[r²SCAN+rVV10] iron orthotantalate (FeTaO4) (space group P21/c, #14): largest local moment = 3.88 Bohr magnetons, μ0M = 0.00 T, energy gain of the FM state over the most stable alternative spin configuration = -146 meV per magnetic atom; vs measured: FeTaO4 (P42/mnm): ordered moment 2.96 μB (for Fe, 77 K)
[r2SCAN] Cs3TaSe6 (space group P1): volume = 38.9 Å^3/atom
[HSE06] LiLuO8W2 (space group C2/c, #15): calculated Eg = 5.11 eV
[r²SCAN+D4] boron(III) fluoride (BF3) (space group P212121, #19): magnetic moment per atom = 0.00 μ_B/atom
[HSE06] F11KSb2 (space group P-1, #2): calculated Eg = 6.86 eV
[HSEsol] Cs2I6LuTl (space group Fm-3m, #225): calculated smallest direct gap = 3.77 eV, mass density = 4.81 g/cc
[r2SCAN] LuOs2Si2 (space group I4/mmm, #139): ΔHf = -0.74 eV atom⁻¹
[HSE06] AlLa2LuO6 (space group R-3, #148): calculated smallest direct gap = 6.34 eV, mass density = 7.51 g/cc
[HSE06] F6MnNi (space group R-3, #148): magnetic moment per atom = 0.62 μ_B/atom; vs measured: saturation moment per atom 0.569 μB (LiSbF6 type, 4.2 K, magnetization vs 1/H)
[r²SCAN+U] C2CdFeO6 (space group P-1, #2): ΔHf = -1.60 eV atom⁻¹
[HSE06] Bi4I3Ir (space group C2/m, #12): calculated Eg = 0.52 eV
[PBE] B5CNa (space group P4/nmm, #129): volume = 9.6 Å^3/atom
[r²SCAN+U] Li3Co2(PO4)(P2O7) (space group C2): largest local moment = 2.61 Bohr magnetons, μ0M = 0.00 T, energy gain of the FM state over the most stable alternative spin configuration = -2 meV per magnetic atom
[r²SCAN+U] MnO (space group P1): magnetic moment per atom = 0.28 μ_B/atom
[PBE] As5La3Zr (space group P63/mcm, #193): mass density = 6.73 g/cc, energy above the lowest-energy combination of other phases = 39 meV/atom, cohesive energy (E_coh) = 5.04 eV atom⁻¹, D(EF) = 0.27 per eV per atom
[HSE06] NaAlS2 (space group I-42d): calculated Eg = 4.79 eV
[r²SCAN+U] Fe3O6V (space group C2/c, #15): mass density = 4.77 g/cc, energy above the lowest-energy combination of other phases = 42 meV/atom
[r2SCAN] Bi3CaLi5Yb (space group I4mm, #107): magnetic moment per atom = 0.00 μ_B/atom
[r2SCAN] BeMgSi (space group Pnma, #62), nonmagnetic calculation: mass density = 2.33 g/cc, cohesive energy (E_coh) = 3.38 eV atom⁻¹, D(EF) = 0.13 per eV per atom
[r2SCAN] Ra2AuP (space group R-3m): mass density = 7.11 g/cc, energy above the lowest-energy combination of other phases = 31 meV/atom, cohesive energy (E_coh) = 3.36 eV atom⁻¹
[HSE06] Bi2Hf5S13 (space group C2/m, #12): calculated smallest direct gap = 1.97 eV
[DD-RSH-CAM with spin-orbit coupling] BiCsS2 (space group R-3m, #166): calculated DD-RSH-CAM minimum direct gap minus fundamental gap = 0.41 eV
[r2SCAN] CrF3MnO5Os2 (space group Pmn21, #31): volume = 11.2 Å^3/atom
[HSE06] F3HgTl (space group Pm-3m, #221): calculated Eg = 3.32 eV
[r²SCAN+rVV10, harmonic] CsPaTe3 (space group Pm-3m, #221), element: Cs: r2SCAN wavenumber of the lowest Γ-point optical phonon (negative when imaginary) = 41 cm^-1, highest Γ-point phonon frequency without LO-TO splitting (r2SCAN) = 151 cm^-1, r2SCAN minimum phonon frequency ω_min over cell-doubling modes (< 0 if imaginary) = -4 cm^-1, upper limit of the r2SCAN phonon spectrum = 200 cm^-1, wavenumber of the octahedral tilting mode at the r2SCAN level (negative when imaginary) = -4 cm^-1
[r2SCAN] F6PaRb2 (space group P-31m, #162) (remark: the magnetic order is undecided): largest local moment = 0.79 Bohr magnetons, μ0M = 0.06 T, energy gain of the FM state over the most stable alternative spin configuration = 0.0 meV per magnetic atom
[PBEsol+DMFT at 600 K with a fixed double counting, paramagnetic] half-Heusler NiSbV, double counting: fixed, kelvin: 600: paramagnetic DMFT band gap = 0.0 eV, mass enhancement m*/m from DFT+DMFT = 3.3, electronic specific heat coefficient γ per formula unit from dynamical mean-field theory = 101.6 mJ/(mol K²), largest long-lived local moment along one axis in paramagnetic DMFT = 2.1 Bohr magnetons, maximum DMFT instantaneous local moment √⟨m_z²⟩ = 2.68 Bohr magnetons
[r²SCAN+rVV10] caesium ferrate (Cs2FeO4) (space group P-3m1, #164): mass density = 4.36 g/cc, energy above the lowest-energy combination of other phases = -108 meV/atom, cohesive energy (E_coh) = 4.14 eV atom⁻¹
[r²SCAN+U] K5NiO8Si2 (space group Cc, #9): calculated smallest direct gap = 2.00 eV
[r2SCAN] Cu4KMgO13V3 (space group P21/m, #11): first-step weight loss due to O2 release = 8.3 %
[r2SCAN] zinc aluminum sulfide (ZnAl2S4) (space group P-42c, #112): volume = 21.4 Å^3/atom; vs measured: ZnAl2S4 (Fd-3m): volume 17.88 Å³/atom (diffraction)
[r²SCAN+rVV10] O5Rb2V2 (space group C2/m, #12): largest local moment = 0.67 Bohr magnetons, μ0M = 0.00 T, energy gain of the FM state over the most stable alternative spin configuration = -44 meV per magnetic atom